Calculated properties

Compound; Symmetry; Case; Theory; Theoretical electronic band gap [eV]; lab value
(111) diamond cubic tin surface; -; slab thickness 11.3 Å, H-passivated; DFT (PBE); 0.00; bulk Sn (α, Fd-3m): band gap = 0.0 eV (300 K)
(100) TlSe-type thallium indium disulfide surface; -; slab thickness = 3.9 Å; r2SCAN+rVV10; 1.82; bulk TlInS2 (monoclinic layered, C2/c): band gap = 2.23 eV (300 K, optical measurements)
Ge5SiP6; Cm, monoclinic; -; PBE+D3(BJ); 0.26; -
Na6AsPSe8; P-4, tetragonal; -; revPBE; 0.72; -
(110) CsKSnCl6 surface; F-43m, cubic; slab thickness = 3.7 Å; DFT (PBE); 2.88; -
NbWS4; Cm, monoclinic; atomically thin sheet, layer number N = 1; rSCAN; 0.00; -
ordered Sn0.25Ge0.75Se; P2_1/m, monoclinic; atomically thin sheet, layer number N = 1; rev-vdW-DF2; 1.07; -
(10-10) KSnAs surface; P6_3mc, hexagonal; slab thickness = 10.7 Å; rev-vdW-DF2; 0.00; bulk KSnAs (P63mc): optical gap = 0.65 eV (from a Tauc plot for an indirect gap, at an unstated temperature, by diffuse reflectance)
HfZrTi2O8; P-1, triclinic; -; r2SCAN meta-GGA; 2.72; -
tetragonal stannous oxide; -; atomically thin sheet, 3 layers thick; PBE+D3(BJ); 0.50; SnO (P4/nmm): optical gap = 4.2 eV (nanostructure, 1 layer, electron energy-loss onset)
(001) face-centered cubic iridium surface; -; slab thickness = 15.3 Å; vdW-DF-C09; 0.00; bulk Ir (Fm-3m): band gap = 0 eV (a metal, no gap)
InGaSSe; R3m, rhombohedral; -; PBE0@PBE; 1.67; -
In2AlP2Sb; Imm2; -; DFT (PBE); 0.36; -
alpha-quartz SiO2; P3221; (0001) surface, 10.9 Å film; r2SCAN meta-GGA; 4.45; bulk SiO2 (hexagonal, P3121): band gap = 8.9 eV (direct)
ordered MoTe1.5S0.5; Cm, monoclinic; atomically thin sheet, 2 layers thick; HSE06@PBE; 1.15; -
AgZn2; P6_3/mmc, hexagonal; -; WC; 0.00; -
ordered CdSe0.75S0.25; P-43m, cubic; -; WC; 0.44; -
ordered Al0.75In0.25Sb; P-43m, cubic; -; DFT-LDA; 0.61; -
β-magnesium dichloride; -; -; PBE+D4; 5.01; MgCl2 (R-3m): band gap = 9.2 eV
Nb3Mo4; C2/m, monoclinic; -; DFT (PBE); 0.00; -
Au3Ag2; Immm; -; DFT (PBE); 0.00; -
strontium bromide (SrBr2); Pnma, orthorhombic; (100)-oriented surface, slab thickness = 11.5 Å; DFT (PBE); 4.44; -
PbSnS2; -; sheet; PW91; 1.39; -
(11-20) LiBSe2 surface; P3m1, trigonal; slab thickness = 5.3 Å; HSE06@PBE; 2.05; -